formula, symmetry, case, measured, functional, remark, result
Hf3ZrN, Pm-3m, -, -, MACE-MPA-0 (machine-learned potential), -, "speed of sound (longitudinal, polycrystalline) 4.365 km/s; polycrystalline transverse sound velocity 2.252 km/s; Debye characteristic temperature from elastic data 285.2 K"
trigonal SrMgSbH, "P3m1, no. 156", -, -, HLE17, -, direction-averaged hole mass m_h (harmonic mean) 0.677 m₀
rhombohedral Sn2Cd3S2Te3, "R-3m, no. 166", -, -, BEEF-vdW, doubtful: the cell's symmetry or starting geometry may have kept it from a lower structure, formation energy from the elements -0.4 eV per atom
monoclinic Be2Zn3CdSe2Te4, "C2, no. 5", -, -, DFT-r2SCAN, without LO-TO splitting, highest optical phonon frequency at Γ 458 1/cm
tetragonal LiIn2PS2, "I-4m2, no. 119", -, -, DFT-r2SCAN, -, average electron effective mass 0.18 m₀
delta-AuSn, -, -, -, r2SCAN+D3(BJ), -, density of electronic states g(E) within roughly 0.2 eV on either side of the Fermi level 0.312 states/eV per atom; avg. Fermi velocity v_F 12.10 10⁵ m/s
tetragonal AuSn2In, "I4/mmm, no. 139", -, -, DFT-HSE06, doubtful, avg. Fermi velocity v_F 12.64 10⁵ m/s
HfAs2O6F2, P-3m1, -, -, HSE06+D3, -, lowest ω_opt(Γ) (< 0 if imaginary) -41.19 1/cm
monoclinic ScAgSe2, "C2/m, no. 12", with the lattice vectors of ScAgS2, -, DFT-PBEsol, -, density of electronic states g(E) within roughly 0.2 eV on either side of the Fermi level 0.033 states/eV per atom
cubic LiZrRuAs, "F-43m, no. 216", -, -, rSCAN, -, theoretical minimum direct band gap 1.563 eV
hexagonal YRuGa, "P-62m, no. 189", -, -, r2SCAN+SOC, -, density of electronic states g(E) within roughly 0.2 eV on either side of the Fermi level 0.717 states/eV per atom
orthorhombic SnS, "Pnma, no. 62", -2% (100) biaxial strain, "unstrained SnS (orthorhombic, Pnma): band gap = 1.1 eV (approximate)", DFT (LDA), doubtful: the gap is so narrow that the bands may be crossed or inverted, theoretical energy gap 0.1 eV
rhombohedral Ga2SnGeSe2, "R3m, no. 160", -, -, DFT (LDA), without LO-TO splitting, highest optical phonon frequency at Γ 285 1/cm
trigonal ScLaPt2Al2, "P-3m1, no. 164", -, -, DFT-PBEsol, -, stiffness matrix element C33 111.0 GPa; stiffness matrix element C44 8.29 GPa; isotropic Poisson ratio (VRH) 0.399
monoclinic InGa3As3N, "Pm, no. 6", -, -, DFT-HSE06, -, "energy of mixing ΔE_mix (reference states: InGa3As4 and InGa3N4, both in space group Pm) 98.96 meV atom⁻¹"
trigonal BaScCu2Ge2, "P-3m1, no. 164", -, -, DFT-r2SCAN, -, "density of electronic states g(E) within roughly 0.2 eV on either side of the Fermi level 0.370 states/eV per atom; intraband plasma frequency ω_p (isotropic average) 3.222 eV; in-plane Drude plasma frequency 3.524 eV; ħω_p,c 2.512 eV; bulk resistivity × MFP, directional mean 25.09 10⁻¹⁶ Ω m²; basal-plane resistivity scaling figure of merit (ρ_0λ) 22.25 10⁻¹⁶ Ω m²"
cubic LaNi4In, "F-43m, no. 216", -, -, DFT-HSE06, without LO-TO splitting, highest optical phonon frequency at Γ 258 1/cm
orthorhombic Si3Se4, "Pbam, no. 55", -, -, DFT-PBEsol, -, formation energy from the elements -0.2 eV per atom
orthorhombic AlH3, "Immm, no. 71", -, AlH3 (R-3c): formation enthalpy = -11 kJ/mol, RPA@r2SCAN, -, formation energy from the elements 0.0 eV per atom
rhombohedral LaPtAl4Ge2, "R-3m, no. 166", -, -, SevenNet-l3i5 (machine-learned potential), without LO-TO splitting, highest optical phonon frequency at Γ 266 1/cm
perovskite Ti3AlC, -, +2.25% uniaxial deformation along [110], -, r2SCAN-L, -, theoretical energy gap 0.0 eV
rhombohedral InAl4PAs4, "R3m, no. 160", -0.75% uniaxial deformation along [0001], -, DFT-HSE06, -, theoretical energy gap 1.5 eV
cubic Zr3Sn, "Pm-3m, no. 221", -, Zr3Sn (Pm-3n): volume = 22.31 Å³/atom (diffraction), DFT-r2SCAN, -, atomic volume 22 A^3/atom
RuN2, Pnnm, at 3 GPa, -, DFT-PBEsol, -, atomic volume 9 A^3/atom
trigonal YScAlN3, "P3m1, no. 156", -, -, DFT-PBEsol, -, atomic volume 11 A^3/atom
CdSnN2, I-42d, -, -, DFT-PBEsol, -, atomic volume 15 A^3/atom
PdSnS2, R-3m, on the lattice of PdSnSe2, -, DFT-r2SCAN, -, "density of electronic states g(E) within roughly 0.2 eV on either side of the Fermi level 0.734 states/eV per atom; avg. Fermi velocity v_F 5.117 10⁵ m/s; intraband plasma frequency ω_p (isotropic average) 5.273 eV; in-plane Drude plasma frequency 5.251 eV; ħω_p,c 5.315 eV; bulk resistivity × MFP, directional mean 10.09 10⁻¹⁶ Ω m²"
trigonal Rh2Ga2Sn, "P-3m1, no. 164", -, -, vdW-DF, -, "stiffness matrix element C33 197.3 GPa; stiffness matrix element C44 15.74 GPa; isotropic Poisson ratio (VRH) 0.374; speed of sound (longitudinal, polycrystalline) 4.028 km/s; polycrystalline transverse sound velocity 1.806 km/s; Debye characteristic temperature from elastic data 227.7 K"
Pb3Si2, R-3m, on the lattice of Sn3Si2, -, HSEsol+SOC, -, theoretical energy gap 0.0 eV
tetragonal K4OBrI, "I4mm, no. 107", -, -, DD-RSH-CAM, -, theoretical minimum direct band gap 4.447 eV
orthorhombic Al3GaSb2Bi2, "Fmm2, no. 42", -1% uniaxial deformation along [010], -, DFT-HSE06, -, theoretical energy gap 0.7 eV
hexagonal NbCu2, "P6/mmm, no. 191", -, -, HISS+SOC, -, atomic volume 14 A^3/atom